Computed values

According to DFT-r2SCAN, SrIn3 (Pm-3m) has a volume of 28.1 Å³/atom. At the DFT-r2SCAN level, tetragonal Pa$_{2}$Co (I4/mcm, tetragonal) shows a volume of 19.8 Å³/atom. According to DFT-r2SCAN, orthorhombic ScZrF$_{7}$ (Amm2, orthorhombic) has a volume of 15.7 Å³/atom. At the r2SCAN+rVV10 level, orthorhombic BaHgSe$_{2}$ (Pnma, orthorhombic) shows a volume of 30.4 Å³/atom. Experiment gives BaHgSe2 (Pmc21) a volume of 30.76 Å³/atom (153 K, diffraction). At the DFT-PBEsol level, cubic ScMgAu$_{2}$ (Fm$\bar{3}$m, cubic) shows a volume of 18.0 Å³/atom. According to DFT-HSE06, orthorhombic In$_{2}$AlAsTe$_{3}$ (Pmm2, orthorhombic) has a volume of 32.6 Å³/atom. At the DFT-PBEsol level, trigonal ScTiB$_{2}$Cl$_{2}$ (P3m1, trigonal) shows a volume of 14.6 Å³/atom. According to DFT-r2SCAN, Na2Ra (Fd-3m) has a volume of 49.8 Å³/atom. According to r2SCAN+rVV10, KCu3Se2 (C2/m) has a volume of 19.2 Å³/atom. At the r2SCAN+rVV10 level, orthorhombic La$_{3}$Tl$_{5}$ (Cmcm, orthorhombic) shows a volume of 29.6 Å³/atom. According to DFT (LDA), rhombohedral Ca$_{2}$MgN (R$\bar{3}$m, rhombohedral) has a volume of 22.4 Å³/atom. At the DFT-HSE06 level, orthorhombic Ac$_{2}$SiO$_{4}$Se (Pbcm, orthorhombic) shows a volume of 17.5 Å³/atom. According to r2SCAN+rVV10, rhombohedral MgSeCl$_{6}$ (R$\bar{3}$, rhombohedral) has a volume of 22.6 Å³/atom. According to DFT-HSE06, rhombohedral Li$_{3}$(CN$_{2}$)(OCN) (R3m, rhombohedral) has a volume of 11.8 Å³/atom. According to DFT-r2SCAN, tetragonal Ti$_{2}$AlSb$_{3}$ (P$\bar{4}$m2, tetragonal) has a volume of 20.4 Å³/atom. At the r2SCAN+rVV10 level, moncheite (PtTe$_{2}$) shows a volume of 25.0 Å³/atom. Measurements on PtTe2 (P-3m1) find a volume of 24.43 Å³/atom (diffraction). According to optB86b-vdW, hexagonal PbZrCl$_{2}$ (P$\bar{6}$m2, hexagonal) has a volume of 26.1 Å³/atom. At the DFT-r2SCAN level, cubic Ce$_{3}$InN (Pm$\bar{3}$m, cubic) shows a volume of 24.9 Å³/atom. At the r2SCAN+rVV10 level, tellurite (TeO$_{2}$) shows a volume of 15.2 Å³/atom. Experiment gives TeO2 (Pbca) a volume of 15.36 Å³/atom (diffraction). According to r2SCAN+rVV10, monoclinic Zn$_{2}$P$_{2}$Se$_{6}$ (C2/m, monoclinic) has a volume of 23.0 Å³/atom. At the DFT-r2SCAN level, tetragonal K$_{3}$VO$_{4}$ (I$\bar{4}$2m, tetragonal) shows a volume of 20.1 Å³/atom. As measured, it has a volume of 17.82 Å³/atom (diffraction). At the DFT-PBEsol level, tetragonal RhVSe$_{4}$ (P$\bar{4}$2m, tetragonal) shows a volume of 25.4 Å³/atom. According to DFT-PBEsol, hexagonal AcPdBi (P6$_{3}$mc, hexagonal) has a volume of 27.6 Å³/atom. At the DFT-HSE06 level, monoclinic InTiTaO$_{6}$ (Pc, monoclinic) shows a volume of 11.4 Å³/atom.